Calculated properties

| Crystal | Symmetry | System | experimental value | Method | V/N [Å3/atom] |
|---|---|---|---|---|---|
| BaWNiAs₂ | I-4m2, tetragonal | - | - | DFT-PBEsol | 20.8 |
| CePtSi | I41md | - | - | DFT-r2SCAN | 20.7 |
| A15 V₃Pd | Pm-3n, cubic | - | volume = 14.07 Å³/atom (diffraction) | DFT-HSE06 | 13.5 |
| Be₄IrAl | F-43m, cubic | - | - | DFT-r2SCAN | 9.4 |
| A15 Mo₃Ge | - | - | - | DFT-r2SCAN | 15.0 |
| LiNaTaNbSe6 | Cm | 1 + 1 superlattice | - | PET-OMat-S (machine-learned potential) | 35.7 |
| TaRu₂In | Fm-3m, cubic | - | - | DFT-PBEsol | 15.6 |
| W₂BC₂ | Imm2, orthorhombic | - | - | DFT-PBEsol | 9.2 |